HISS run on Pd2LaSi (space group R-3m, no. 166), fixed LaPd2Ga cell finished: mean density of states in a window of roughly ±0.2 eV centred on EF = 0.512 states/eV per atom, mean Fermi velocity ⟨vF⟩ = 5.794 10⁵ m/s
r²SCAN run on La5Te (space group P4/mmm, no. 123) finished: mean density of states in a window of roughly ±0.2 eV centred on EF = 1.206 states/eV per atom, intraband plasma frequency ωp (isotropic average) = 3.043 eV, Drude ħω_p (ab-plane component) = 3.087 eV, c-axis Drude plasma frequency = 2.953 eV, directionally averaged resistivity–mean free path product = 17.26 10⁻¹⁶ Ω m², bulk resistivity × MFP, basal plane = 15.76 10⁻¹⁶ Ω m²
rVV10 run on WNbSSe3 (space group P3m1, no. 156) finished: mean density of states in a window of roughly ±0.2 eV centred on EF = 0.565 states/eV per atom, Voigt–Reuss–Hill shear modulus = 27.32 GPa, E_VRH = 69.45 GPa, elastic modulus C11 = 160.7 GPa, elastic modulus C12 = 44.31 GPa, elastic modulus C13 = 13.11 GPa
r²SCAN+rVV10 run on CuS (space group F-43m, no. 216) finished: mean density of states in a window of roughly ±0.2 eV centred on EF = 0.787 states/eV per atom, mean Fermi velocity ⟨vF⟩ = 5.111 10⁵ m/s
MS2 run on NbO (space group Pm-3m), +1% uniaxial strain along [111] finished: mean density of states in a window of roughly ±0.2 eV centred on EF = 0.359 states/eV per atom, strain energy per atom = 1.054 meV per atom, uniaxial normal stress (compression negative) = 3.001 GPa
HSE06 run on PbSnGe2 (space group Pmc21, no. 26), ε_biax = +1.6% in the (001) plane finished: mean density of states in a window of roughly ±0.2 eV centred on EF = 0.040 states/eV per atom, strain energy per atom = 5.345 meV per atom, average in-plane normal stress (+ tensile, − compressive) = 1.761 GPa
HLE17 run on Nb5Ta (space group C2/m, no. 12) finished: mean density of states in a window of roughly ±0.2 eV centred on EF = 1.635 states/eV per atom
optB88-vdW run on WVGe4 (space group C2/m, no. 12) finished: mean density of states in a window of roughly ±0.2 eV centred on EF = 0.392 states/eV per atom
vdW-DF run on InAgTiMg (space group P4mm, no. 99) finished: mean density of states in a window of roughly ±0.2 eV centred on EF = 0.758 states/eV per atom, mean Fermi velocity ⟨vF⟩ = 3.358 10⁵ m/s
rVV10 run on 3R-NbSe2 (space group R3m), -0.5% uniaxial strain along [11-20] finished: mean density of states in a window of roughly ±0.2 eV centred on EF = 0.988 states/eV per atom, mean Fermi velocity ⟨vF⟩ = 2.246 10⁵ m/s, strain energy per atom = 0.198 meV per atom, uniaxial normal stress (compression negative) = -0.588 GPa
TM run on L12 PtFe3 (space group Pm-3m, no. 221), ε_biax = +2.4% in the (110) plane finished: mean density of states in a window of roughly ±0.2 eV centred on EF = 0.901 states/eV per atom, mean Fermi velocity ⟨vF⟩ = 3.336 10⁵ m/s, degree of spin polarisation around EF = -64.49 %, largest local spin magnetic moment μ_spin = 2.803 μB, strain energy per atom = 5.381 meV per atom, average in-plane normal stress (+ tensile, − compressive) = 3.817 GPa; vs experimental value: unstrained PtFe3 (Pm-3m): ordered moment 2.7 μB (for Fe)
optB88-vdW run on FeB2 (space group P6/mmm, no. 191), fixed MoB2 cell finished: mean density of states in a window of roughly ±0.2 eV centred on EF = 0.627 states/eV per atom, mean Fermi velocity ⟨vF⟩ = 3.163 10⁵ m/s, degree of spin polarisation around EF = -16.55 %, largest local spin magnetic moment μ_spin = 2.846 μB
PBEsol run on Hf2MnAu (space group P4/mmm) finished: mean density of states in a window of roughly ±0.2 eV centred on EF = 0.737 states/eV per atom, mean Fermi velocity ⟨vF⟩ = 3.950 10⁵ m/s, Voigt–Reuss–Hill shear modulus = 48.10 GPa, E_VRH = 131.6 GPa, elastic modulus C11 = 262.4 GPa, elastic modulus C12 = 89.37 GPa
rSCAN run on Ti2SbP (space group P63/mmc), on the lattice of Zr2SbP finished: mean density of states in a window of roughly ±0.2 eV centred on EF = 0.503 states/eV per atom
r²SCAN+rVV10 run on Mn2MoO6 (space group P-31m, no. 162) finished: mean density of states in a window of roughly ±0.2 eV centred on EF = 0.196 states/eV per atom, degree of spin polarisation around EF = 35.27 %, largest local spin magnetic moment μ_spin = 2.967 μB
WC run on ordered Mg0.5Hg0.5S (space group I41/amd, no. 141) finished: mean density of states in a window of roughly ±0.2 eV centred on EF = 0.151 states/eV per atom
r²SCAN run on NbZr2HfN4 (space group Pmm2, no. 25) finished: mean density of states in a window of roughly ±0.2 eV centred on EF = 0.359 states/eV per atom
LDA run on NbRh (space group P4/mmm), +1.2% shear strain between [100] and [001] finished: mean density of states in a window of roughly ±0.2 eV centred on EF = 0.831 states/eV per atom, mean Fermi velocity ⟨vF⟩ = 5.995 10⁵ m/s
LDA run on La4GeP (space group P4/mmm) finished: mean density of states in a window of roughly ±0.2 eV centred on EF = 0.806 states/eV per atom
LDA run on PtGeSi (space group F-43m) finished: mean density of states in a window of roughly ±0.2 eV centred on EF = 0.411 states/eV per atom, mean Fermi velocity ⟨vF⟩ = 8.751 10⁵ m/s
BEEF-vdW run on Cd3La2Ca (space group P4/mmm, no. 123) finished: mean density of states in a window of roughly ±0.2 eV centred on EF = 1.007 states/eV per atom
PBEsol run on Au2Ta (space group P63/mmc, no. 194), fixed TaRh2 cell finished: mean density of states in a window of roughly ±0.2 eV centred on EF = 0.540 states/eV per atom
PBEsol run on Zr2S (space group P-3m1, no. 164) finished: mean density of states in a window of roughly ±0.2 eV centred on EF = 0.461 states/eV per atom, mean Fermi velocity ⟨vF⟩ = 3.200 10⁵ m/s, intraband plasma frequency ωp (isotropic average) = 2.865 eV, Drude ħω_p (ab-plane component) = 2.659 eV, c-axis Drude plasma frequency = 3.236 eV, directionally averaged resistivity–mean free path product = 25.50 10⁻¹⁶ Ω m²
LDA run on Sc2Se3 (space group C2/c, no. 15), fixed Sc2S3 cell finished: mean density of states in a window of roughly ±0.2 eV centred on EF = 0.068 states/eV per atom